WN2 (Fd-3m) was studied in HSE06, where its V/N equals 25.4 Å3/atom. As measured, WN2 (R-3m) has a volume of 13.18 Å³/atom (diffraction).
AgBiS2 (R-3m) was studied in r²SCAN, where its V/N equals 22.2 Å3/atom. When AgBiS2 (P-3m1) is measured, the volume is 22.79 Å³/atom (diffraction).
Within r²SCAN, ZnIn₂SiN₄ (Pc, No. 7) is found to have a V/N of 12.7 Å3/atom.
Within r²SCAN+rVV10, Cs3(P2O2F10)(PF6) (P-1) is found to have a V/N of 15.5 Å3/atom.
Within r²SCAN+rVV10, ScMgAl2 (I4/mmm) is found to have a V/N of 18.9 Å3/atom.
Within r²SCAN, NbC8 (P6/mmm) is found to have a V/N of 9.4 Å3/atom.
Within r²SCAN, MgGeSe3 (Pm) is found to have a V/N of 25.7 Å3/atom.
Within r²SCAN, KTlRe2O8 (P-1) is found to have a V/N of 17.6 Å3/atom.
Within r²SCAN, SrAuAl₃ (I4mm, No. 107) is found to have a V/N of 21.4 Å3/atom.
Within r²SCAN, Ca5As3 (P63/mcm) is found to have a V/N of 26.4 Å3/atom.
Within HSE06, BaSnIr₂O₆ (Cmcm, No. 63) is found to have a V/N of 15.6 Å3/atom.
NiCu3Ga4Al4 (P-43m) was studied in r²SCAN, where its V/N equals 15.4 Å3/atom.
Within r²SCAN, Sc₃ZnC (Pm3̄m, No. 221) is found to have a V/N of 18.1 Å3/atom.
Pr₂NiAs₂ (P6₃/mmc, No. 194) was studied in r²SCAN, where its V/N equals 23.1 Å3/atom.
Within HSE06, delafossite CuAlO2 (R-3m) is found to have a V/N of 10.0 Å3/atom. Measurements on CuAlO2 (R-3m) find a volume of 10.04 Å³/atom (diffraction).
Within r²SCAN+rVV10, Na₃C₄S (P3m1, No. 156) is found to have a V/N of 19.4 Å3/atom.